Calculated properties

| Crystal | Symmetry | expt. | Method | Mean atomic volume [Å³/atom] |
|---|---|---|---|---|
| tetragonal Bi₂O₂Se (bismuth oxyselenide) | I4/mmm, #139 | volume = 18.49 Å³/atom (diffraction) | DFT (LDA) | 18 |